Calculations on HfZrO4 in Pc ((001) plane strained biaxially by +0.8%) with PBEsol yield an atomic volume of 11.2 Å³/atom.

Calculations on Pb2SnTiO6 in Amm2 with PBEsol yield a ΔHf of -1.95 eV atom⁻¹.

Calculations on alpha-NaVO3 in C2/c (+1% biaxial strain in the (100) plane) with PBEsol yield a theoretical Eg of 3.20 eV. Measurements on unstrained NaVO3 (C2/c) find a band gap of 3.1 eV (powder, 295 K, diffuse reflectance).

With MACE-MPA-0 (machine-learned potential), we obtain for PbZn3S4 in R3m (remark: without LO-TO splitting) a highest-frequency Γ mode without LO–TO splitting of 316 cm-1.

With r2SCANh, we obtain for Sr2TiSnO6 in I4/m (+1.6% uniaxial strain parallel to [100]) a theoretical smallest direct gap of 4.391 eV.

With PET-MAD-S 1.6 (machine-learned potential), we obtain for HfTiTaN3 in P3m1 (remark: without LO-TO splitting) a highest-frequency Γ mode without LO–TO splitting of 558 cm-1.

With MACE-MPA-0 (machine-learned potential), we obtain for NaLiTa2O6 in R3 (-1.5% uniaxial strain parallel to [0001]) an atomic volume of 11.6 Å³/atom.

Calculations on B2 AuCd in Pm-3m (+0.5% biaxial strain in the (110) plane) with WC yield a theoretical Eg of 0.00 eV.